Calculated properties

| crystal | symmetry | method | average volume per atom [Å^3/atom] | experimental value |
|---|---|---|---|---|
| VCr$_{3}$B$_{8}$ | No. 6 | DFT-PBEsol | 8 | - |
| RbTlIn$_{2}$TeSe$_{3}$ | No. 5 | r²SCAN+rVV10 | 30 | - |
| Pb2Ti3SnW3O18 | P-1 | DFT (r2SCAN) | 12 | - |
| alpha-SnO | P4/nmm | DFT-PBEsol | 17 | volume = 17.46 Å³/atom (diffraction) |